Simulation summary

RPBE predicts that zinc-blende tungsten mononitride (remark: doubtful: it includes the strain energy of another functional's geometry) has a total-energy difference E − E_P63mc of 358.2 meV per atom. PET-OMat-S+D3(BJ) (machine-learned potential) predicts that Al2PAs (space group R3m) (+1.2% biaxial strain in the (0001) plane) has an atomic volume of 22 Å3/atom. PBE+D3 predicts that the indium gallium aluminum antimonide InGaAlSb3 (space group Imm2) (+1% uniaxial strain along [001]) (remark: doubtful: the gap is so narrow that the bands may be crossed or inverted) has a calculated minimum direct energy gap of 0.059 eV. DFT-PBEsol predicts that the tungsten molybdenum silicide WMoSi4 (space group Cmme) has an E_form of -0.5 eV atom⁻¹. PET-MAD-S 1.6 (machine-learned potential) predicts that sodium nitrate (space group R32) has an atomic volume of 13 Å3/atom. In the lab, NaNO3 (R-3c) shows a volume of 12.48 Å³/atom (293 K, diffraction). rVV10 gives Ge4S2TeSe (space group Pm) (remark: doubtful) an average electron effective mass of 0.26 m₀. MACE-MPA-0 (machine-learned potential) gives AuAg9InGe (space group Pm) a K_0 of 77 GPa. MACE-MPA-0 (machine-learned potential) predicts that the lead cadmium sulfide PbCdS2 (space group P4/mmm) has a Hill-averaged shear modulus G_H of 25.41 GPa, a modulus of elasticity (Hill average) of 65.92 GPa, an elastic stiffness constant C11 of 85.07 GPa, an elastic stiffness constant C12 of 44.63 GPa, an elastic stiffness constant C13 of 31.10 GPa and an elastic stiffness constant C33 of 104.4 GPa. GFN1-xTB (tight binding) gives GeSi2N4 (space group P21/m) (-1.5% biaxial strain in the (001) plane) a calculated minimum direct energy gap of 3.989 eV. DFT-PBEsol predicts that NiAs-type molybdenum mononitride (space group P63/mmc) (+1% biaxial strain in the (0001) plane) has a lattice parameter a of 2.858 Å, a unit-cell parameter c of 5.618 Å, a ρ of 9.191 g cm⁻³, a mean nearest-neighbour (NN) spacing of 2.167 Å, a distance from nitrogen to the closest atom in its first coordination shell of 2.167 Å and a first-shell N bond distance (max.) of 2.167 Å. Experiment gives unstrained MoN (hexagonal) a density of 9.2 g/cm³ (298 K). DFT-r2SCAN gives the lanthanum chromium nickel oxide La2CrNiO6 (space group Fm-3m) a magnetic moment per atom of 0.4 μB/atom. r²SCAN+D3(BJ) predicts that bismuth telluride chloride (space group P63mc) (+0.75% uniaxial strain along [0001]) has a hole effective mass (harmonic mean over directions) of 0.820 m₀, a strain energy per atom of 0.108 meV per atom and a σ (uniaxial, tension positive) of 0.140 GPa.